First-principles data

Formula & Symmetry & Case & Theory & Remark & Result & experimental value \\
\hline
Mn6IrCo & P4/mmm & - & DFT-LDA & - & density of states within about 0.2 eV of the Fermi energy 1.352 states/eV per atom & - \\
BaLaSe2F & P4/nmm & - & PET-MAD-S 1.6+D3(BJ) (machine-learned potential) & without LO-TO splitting & highest Γ-point phonon frequency 305 cm⁻¹ & - \\
Pb5STe4 & R-3m & - & r2SCAN meta-GGA & doubtful & CBM effective mass 0.15 m_e & - \\
C4O2Se4 & P21/c & - & DD-RSH-CAM & - & calculated Eg 4.63 eV & - \\
RuCuAl4 & C2/m & - & HSE06 hybrid DFT & - & E_f -0.45 eV per atom & - \\
RbDyO2 & R-3m & - & r2SCAN meta-GGA & - & mean Fermi speed 0.565 10⁵ m/s; spin polarization near the Fermi level -100 %; largest local spin magnetic moment μ_spin 4.812 μB & - \\
TaSnSi6C4Ge4 & Amm2 & - & OFR2 & - & density of states within about 0.4 eV of the Fermi energy 0.296 states/eV per atom & - \\
pyrochlore La2Zr2O7 & - & -1% (001) biaxial strain & r2SCAN meta-GGA & - & strain energy 2.752 meV/atom; mean in-plane normal stress in the tension-positive convention -3.105 GPa & - \\
TiAg4Cu5 & P3m1 & - & MS-PBEl & - & calculated Eg 0.00 eV & - \\
Cs3SbO4 & Imm2 & - & DFT (PBEsol) & - & volume 25.9 A^3/atom & - \\
TlSe-type InGaTe2 & - & uniaxial [100] strain of +2% & MACE-MPA-0 (machine-learned potential) & - & strain energy 0.848 meV/atom; uniaxial tensile stress (negative in compression) 0.425 GPa & - \\
Cd6TiO8 & Fm-3m & under 6 GPa & HSE06 hybrid DFT & - & volume 13.0 A^3/atom & - \\
Mn2InGe & P4/mmm & - & PET-OMat-S (machine-learned potential) & - & E_f 0.11 eV per atom & - \\
CCl2F3I & Cmce & uniaxial [001] strain of +2.4% & rVV10 & - & directionally averaged hole effective mass (harmonic mean) 1.298 m_e; strain energy 0.517 meV/atom; uniaxial tensile stress (negative in compression) 0.370 GPa & - \\
C10H4N4S4 & P21/c & under 4 GPa & HSE06+D3 & - & calculated lowest direct band-gap energy E_dir 2.177 eV; directionally averaged hole effective mass (harmonic mean) 0.863 m_e & C10H4N4S4 (P21/c) at ambient pressure: optical gap = 2.61 eV (powder, diffuse reflectance) \\
LaCN2Cl & P21/m & -2.4% (001) biaxial strain & DFT (PBEsol) & - & static dielectric constant 12.6 & - \\
InAl5As3Bi3 & P3m1 & - & SOGGA11-X & - & calculated lowest direct band-gap energy E_dir 1.685 eV & - \\
Mn4SnC2As & P-6m2 & on the lattice of Mn4GeC2As & PBEsol+DMFT & - & largest paramagnetic-state d-shell local moment at long times 1.192 μB; instantaneous d-shell moment (maximum over sites) 2.184 μB; m*/m_band 2.534 & - \\
TaTi2Si3C6 & P3m1 & - & DFT-LDA & - & E_f 0.00 eV per atom & - \\
TiTa2Ge6 & C222 & uniaxial [001] strain of +1.6% & BEEF-vdW & - & volume 16.5 A^3/atom & - \\
Ag2InF5 & Cmcm & -0.5% (010) biaxial strain & DFT (PBEsol) & - & calculated lowest direct band-gap energy E_dir 1.054 eV & - \\
Sn2Cd3S2Se3 & R3m & - & PET-OMat-S (machine-learned potential) & - & E_f -0.46 eV per atom & - \\
SnTaO3 & C2 & -0.8% (100) biaxial strain & DFT (PBEsol) & - & strain energy 0.974 meV/atom; mean in-plane normal stress in the tension-positive convention -0.957 GPa & - \\
Li2MnSiSe4 & I-42m & +2.25% biaxial strain in (001), no Poisson relaxation & PBEsol+DMFT & - & largest paramagnetic-state d-shell local moment at long times 4.847 μB; instantaneous d-shell moment (maximum over sites) 4.863 μB & - \\
La3Co2O7 & I4/mmm & - & r2SCAN-L & doubtful & net magnetic moment μ 0.09 μ_B/atom & - \\
InSbTe3 & P3m1 & - & RPA@r2SCAN & - & E_f -0.22 eV per atom & - \\
NbAg2 & P6/mmm & - & DFT (PBEsol) & without LO-TO splitting & highest Γ-point phonon frequency 202 cm⁻¹ & - \\
C4H4N8O2 & P21/c & - & rVV10 & - & CBM effective mass 4.53 m_e & - \\
Y2Hf2Ir3 & R-3m & - & DFT (PBEsol) & - & volume 20.4 A^3/atom & - \\
Ag2CuInS4 & C2 & - & HSE06 hybrid DFT & - & density of states within about 0.4 eV of the Fermi energy 0.515 states/eV per atom & - \\
C4H8N2O2Se & P-1 & +0.5% biaxial strain in the (010) plane & DD-r2SCANH & - & calculated lowest direct band-gap energy E_dir 5.024 eV & - \\
SbGaO3 & Pnma & with the lattice vectors of SbInO3 & DFT (PBEsol) & doubtful & directionally averaged hole effective mass (harmonic mean) 1.236 m_e & - \\